Formula, Space group, System, Functional, Remark, Result, experimental value
Hg2Zn3Te5, Cm, -, HSE06, -, calculated Eg 1.09 eV, -
MgY2Zn4, C2/m, -, PBEsol, -, elastic-constant Debye temperature TD 322.2 K, -
Nb2Mo2CN3(1 1 0), P2/m, 5.1 Å thick film, r²SCAN, -, DOS near EF (about ±0.2 eV) 0.639 states/eV per atom, -
Ti2CrPt2CuAl2, P-4m2, "Mg substituting for Ti, 1 in 8", r2SCAN+SOC, -, DOS near EF (about ±0.4 eV) 0.507 states/eV per atom, -
Ti4Fe(1 0 0), I4/m, 3.5 Å thick film, PBEsol, -, electron work function 3.59 eV, -
TiPt4S3Se7, P3m1, "I substituting for S (site 1 of 3), 1 in 9", r2SCAN+D3(BJ), -, DOS near EF (about ±0.4 eV) 0.264 states/eV per atom, -
SrMg2F6, P-31m, -, PET-MAD-S 1.6 (machine-learned potential), -, atomic volume 13.6 Å3/atom, -
La2RhPtP2(11-20), P-6m2, 4.1 Å thick film, PBEsol, -, surface energy 1.44 J/m², -
TaVSi2As2, P4mm, "vanadium-site Zr (Zr_{V}), sublattice concentration 1/4", SCAN+rVV10, -, DOS near EF (about ±0.4 eV) 0.256 states/eV per atom, -
Pd2Au6Al(1 0 0), C2/m, 14.1 Å thick film, r²SCAN, -, electron work function 4.98 eV, -
LiO8, P-1, "Mg substituting for Li, 1 in 4", HSE06+D3(BJ), "doubtful: a missing or small moment may come from starting with too little spin, or none", DOS near EF (about ±0.4 eV) 0.182 states/eV per atom, -
CrB-type molybdenum monoboride, -, "Mo-site Au (Au_{Mo}), 7.14% Au substitution", r²SCAN, -, cell parameter a 3.177 Å; cell parameter along the b axis 8.510 Å; unit cell dimension c 3.082 Å; average nearest-neighbor distance at the 7-coordinate dopant site 2.428 Å; ΔV/V (per-atom volumes) 1.130 %, -
ScNbCo2(1 1 0), P4/mmm, 4.3 Å thick film, PBEsol+DMFT, -, largest local d moment surviving at long times in the paramagnet 0.129 Bohr magnetons; largest instantaneous d-shell magnetic moment 1.768 Bohr magnetons; m*/m_band 1.223, -
HfFe4Pt, F-43m, "neutral Pt vacancy, 24-atom cell", LDA, doubtful, net spin magnetization integrated over the cell 29.47 Bohr magnetons, -
MoCo3Ni4(1 0 0), I4/mmm, 5.2 Å thick film, r²SCAN, -, total magnetic moment per atom 1.04 μ_B/atom, -
Sc2CF2, R-3m, -, vdW-DF3-opt1, -, calculated Eg 0.98 eV, -
NiPd2Si4, C2/m, -, LDA (VWN), -, DOS near EF (about ±0.4 eV) 0.320 states/eV per atom, -
TiPdZnAl, F-43m, "neutral Pd antisite on the Zn site (Pd_{Zn}), 32-atom supercell, referenced to the pure elements", r²SCAN, -, formation enthalpy -1.27 eV, -
Ga5AlAs4Sb2, Pmm2, "neutral As vacancy (V_{As}) (site 2 of 4), 24 atoms/cell", LDA, doubtful, net spin magnetization integrated over the cell 0.000 Bohr magnetons; largest on-site spin moment 0.000 Bohr magnetons, -
MgPtCu4, F-43m, "Mg-site In (In_{Mg}), sublattice concentration 1/4", r²SCAN, -, DOS near EF (about ±0.4 eV) 0.349 states/eV per atom, -
ZrTiN2(0 0 1), I4_1/amd, 6.6 Å thick film, PBEsol, -, electron work function 2.58 eV, -
KOsOCl4, -, "K-site Ca (Ca_{K}) in a sheet, sublattice concentration 1/4", mBEEF, -, electron work function 7.13 eV, -
B2 PtAl, Pm-3m, "(110) surface, 4.3 Å film", r²SCAN, -, calculated Eg 0.00 eV, "bulk PtAl (cubic chiral B20 (FeSi type), P213): band gap 0 eV (metallic, no gap)"
beta-Ti3Au, Pm-3n, "Ni substituting for Au, 25% Ni", r2SCAN+SOC, -, DOS near EF (about ±0.4 eV) 1.061 states/eV per atom, -